- Ti₂NbVSi₄ (space group Pmmm), -1.5% biaxial strain parallel to (001): PET-MAD-S 1.6 (machine-learned potential) volume 14.1 Å³/atom
- GaAlNP (space group P3m1): PET-OMAD-S (machine-learned potential) C44 44.06 GPa
- HfMoN₂ (space group P3m1), in the TiMoN₂ lattice: RPBE calculated E_g 0.00 eV
- KPbCl3 (space group Pm-3m): vdW-DF-cx (remark: without LO-TO splitting) ω_max(Γ) 187 cm-1
- NaCl-type LaN: PBEsol theoretical density 7.006 g/cm3, average nearest-neighbor distance ⟨d_NN⟩ 2.627 Å, lattice constant a 5.253 Å, ⟨d⟩ from the N site to its 6 NNs 2.627 Å [observed: density = 6.73 g/cm³, a = 5.27 Å (diffraction)]
- Al₂NP (space group P3m1): PBE ΔH_f -0.76 eV per atom
- ordered InP₀.₅As₀.₅ (space group P3m1): PBE bulk modulus B_0 53 GPa
- Li₂SrMgP₂O₈ (space group P-3): r²SCAN (remark: doubtful) direction-averaged hole mass m_h (harmonic mean) 4.877 m_0
- Hf4CNS2 (space group P-31m): PBE total-energy difference E − E(ordered P-3m1) -14.76 meV atom⁻¹
- Ba₂ZrNbO₆ (space group Fm-3m): PBE volume 14.5 Å³/atom
- Hf₂TiGeO₈ (space group P2): r²SCAN volume 12.4 Å³/atom
- ordered Na₀.₅Li₀.₅CuSe (space group P4mm), +1.5% [001] uniaxial strain: PBEsol volume 17.4 Å³/atom
- TaPt2S4Se2 (space group P-3m1): PBE+D3(BJ) volume 19.1 Å³/atom
- Ag₃Bi₂SbS₆ (space group P-3m1): r2SCAN+D3(BJ) electron effective mass m* 0.24 m_0
- ordered Zr₀.₅Ti₀.₅N (space group R-3m): LDA volume 10.3 Å³/atom
- Ca3AsBi (space group Pm-3m): PBEsol (remark: without LO-TO splitting) ω_max(Γ) 308 cm-1
- Ti6GaAs (space group P-6m2), +1% biaxial strain in the (0001) plane: PBEsol calculated E_g 0.00 eV
- As₂PCl (space group P3m1): rev-vdW-DF2 volume 21.1 Å³/atom
- NaTaO₃ (space group R-3): MACE-MPA-0 (machine-learned potential) volume 13.4 Å³/atom [observed: NaTaO3 (Pnma): volume = 12.54 Å³/atom (diffraction)]
- CuAu-ordered GaSb₀.₅As₀.₅ (space group P-4m2): PBE (remark: without LO-TO splitting) ω_max(Γ) 228 cm-1
- CuAu-ordered Al₀.₅Ga₀.₅As: PET-MAD-S 1.6 (machine-learned potential) (remark: without LO-TO splitting) ω_max(Γ) 367 cm-1
- Hf₂TiCN₂ (space group Imm2), +0.75% biaxial strain parallel to (001): PBEsol mean density of states in a window of roughly ±0.2 eV centred on E_F 0.316 states/eV per atom, E(ε) − E(0) 1.989 meV atom⁻¹, average in-plane stress (σ_xx + σ_yy)/2 (tensile > 0) 4.294 GPa
- TiNbCGe (space group R3m): PBEsol volume 13.7 Å³/atom
- ferruccite (NaBF4) (space group Cmcm): PBE (remark: doubtful) unit cell dimension b 6.359 Å [observed: a = 6.842, b = 6.272, c = 6.795 Å (293 K, synchrotron powder XRD, on the paper's own axes)]
- RhPb2 (space group I4/mcm): PBE calculated E_g 0.00 eV [observed: band gap = 0 eV (C16, a metal, no gap)]
- ordered Zr₀.₅Ti₀.₅Se₂ (space group P-4m2): PBE volume 23.0 Å³/atom [observed: Zr0.5Ti0.5Se2 (P2/m): volume = 23.13 Å³/atom (diffraction)]
- ScInGaAlO₆ (space group R3), +1.5% biaxial strain parallel to (0001): PBE calculated E_g 2.88 eV
- Sc₃B₄N₇ (space group Cm), at p = 2 GPa: vdW-DF-C09 calculated E_g 0.55 eV
- TiGeO4 (space group Cmmm), -1.6% biaxial strain in the (001) plane: GW (G₀W₀@PBE) calculated E_g 2.74 eV
- NbReGe₂Si₂ (space group Cm), -1% biaxial strain parallel to (001): PBE mean density of states in a window of roughly ±0.2 eV centred on E_F 0.229 states/eV per atom
- Ge3Si5 (space group Cm): r²SCAN lattice constant a 14.50 Å, unit cell dimension b 3.889 Å, unit cell dimension c 6.726 Å, theoretical density 3.541 g/cm3, average nearest-neighbor distance ⟨d_NN⟩ 2.375 Å, angle between the a and c axes of the conventional cell 117.6 °
- ordered Hf₀.₅Zr₀.₅Si₀.₅Ge₀.₅O₄ (space group I-4m2), +3.6% biaxial strain parallel to (001): PBE electron effective mass m* 2.54 m_0